First-principles data

Ti in Fm-3m, at 2 GPa | optB88-vdW | calculated band gap: 0.00 eV; vs measured: Ti (P63/mmc) at ambient pressure: band gap = 0 eV (a metal, no gap)
CdCr2S4 thiospinel, (001) plane strained biaxially by -0.5% | HSE06 | calculated band gap: 1.95 eV; vs measured: unstrained CdCr2S4 (spinel, Fd-3m): optical gap = 1.57 eV (optical measurements)
HfWO5 in Cc | HSEsol | calculated band gap: 3.44 eV
ordered SnS0.25Se0.75 in Pm | rev-vdW-DF2 | calculated band gap: 0.61 eV; vs measured: SnS0.25Se0.75 (alloy, Pnma): band gap = 0.99 eV (77 K)
Sc2Ge2Te5 in P-3m1, ε = +1% along [1-100], all other strain components zero | PBEsol0 | calculated band gap: 1.68 eV
In4AlGaN6 in Cm | r²SCAN | calculated band gap: 0.80 eV
GaSc3O6 in R3, (0001) plane strained biaxially by +0.5% | GGA-PBEsol | calculated band gap: 4.23 eV
Tl2LiInCl6 in P-3m1, +2% uniaxial strain along [0001] | GGA-PBEsol | calculated band gap: 3.42 eV
SrBaHf2O6 in P4/mmm | LDA (VWN) | calculated band gap: 3.50 eV
BeCo2Ge in Fm-3m | GGA-PBEsol | calculated band gap: 0.00 eV
1T-SnSSe | GW (G₀W₀@PBE) | calculated band gap: 1.37 eV; vs measured: SnSSe (alloy, P-3m1): band gap = 1.59 eV (nanostructure, diffuse reflectance)
W4CoP in P4/mcc, using the Nb4CoP cell parameters | GGA-PBE | calculated band gap: 0.00 eV
Sn2Cd2SSe3 in Pm, pressure: 2 GPa | LDA | calculated band gap: 0.00 eV
Na2SnPbI6 in P4/mmm, at 1.5 GPa | PBE0@PBE | calculated band gap: 1.19 eV
CdZnSeTe in P3m1, +2.25% biaxial strain in the (11-20) plane, other dimensions held | HSE06 | calculated band gap: 1.32 eV
RuRh3Co2 in C2/m, +2.4% biaxial strain in the (001) plane | GGA-PBE | calculated band gap: 0.00 eV